tetragonal strontium copper oxide (SrCu2O2) [#141], N_O, 25% N doping | RPBE | total spin moment m_s of the cell 0.982 μ_B | maximum local spin moment 0.331 μ_B
KRbAu2 [Fm-3m], (110) surface, 5.8 Å film | r²SCAN+rVV10 | CBM depth below vacuum 2.28 eV
WMoSe4 [P-6m2], neutral Se-on-Mo antisite, 24-atom cell, from the pure elements | vdW-DF-cx (remark: doubtful: it includes the strain energy of another functional's geometry) | defect formation energy 5.39 eV
orthorhombic titanium ruthenium oxide (TiRuO4) [#65], (010)-oriented surface, film thickness 13.3 Å | PBE | E_surf 0.49 J m-2
trigonal In3NPSb [#156], (11-20)-oriented surface, film thickness 4.0 Å | r²SCAN (remark: doubtful: it includes the strain energy of another functional's geometry) | E_surf 0.26 J m-2
orthorhombic tantalum molybdenum tungsten carbide (Ta3MoWC5) [#44] | PBEsol (remark: doubtful: the cell and its end members may not have kept one structure) | mixing energy relative to Ta3Mo2C5 and Ta3W2C5 in the Immm structure -1.094 meV/atom
hexagonal tantalum disilicide, (0001)-oriented surface, film thickness 4.4 Å | PBEsol (remark: doubtful: it includes the strain energy of another functional's geometry) | E_surf 2.41 J m-2
hexagonal tungsten molybdenum sulfide (W3MoS8) [#187] | HSE06@PBE | calculated maximum gap around the Fermi energy 1.389 eV | calculated energy separation between the highest filled and lowest empty states 1.389 eV; vs experimental value: Mo0.25W0.75S2 (alloy, P63/mmc): band gap = 2.27 eV (1 layer, 300 K, scanning tunnelling spectroscopy)
rhombohedral WSiC2 [#160], (11-20)-oriented surface, film thickness 9.3 Å | PBEsol | workfunction 4.55 eV
triclinic ScInSiGeO7 [#1] | r²SCAN (remark: doubtful: it includes the strain energy of another functional's geometry) | mixing energy relative to ScInSi2O7 and ScInGe2O7 in the C2 structure 6.313 meV/atom
monoclinic ScInGaAlN4 [#10], In_Al^×, 32-atom supercell, referenced to the pure elements | PBE (remark: doubtful: it includes the strain energy of another functional's geometry) | defect formation energy 4.02 eV
delta-TiH2 [Fm-3m], Sn substituting for Ti, 1 in 16 | revTPSS | near-Fermi-level density of states (DOS, window half-width ≈ 0.4 eV) 0.485 states/eV per atom
monoclinic Sn4SSe2Te [#6], freestanding sheet, 2 layers thick | rev-vdW-DF2 | direction-averaged hole mass m_h (harmonic mean) 0.165 m0
orthorhombic monostrontium ruthenate [#63], N_O (5-fold site), 16.7% N doping | r²SCAN | near-Fermi-level density of states (DOS, window half-width ≈ 0.4 eV) 0.546 states/eV per atom
hexagonal germanium [#194], (0001)-oriented surface, film thickness 12.4 Å | r²SCAN+SOC | workfunction 4.13 eV; vs experimental value: Ge (diamond, Fd-3m): work function = 5 eV
hexagonal mercury(II) sulfide [#186] | PBEsol | cell volume per atom 25.5 Å^3/atom; vs experimental value: HgS (F-43m): volume = 25.05 Å³/atom (diffraction)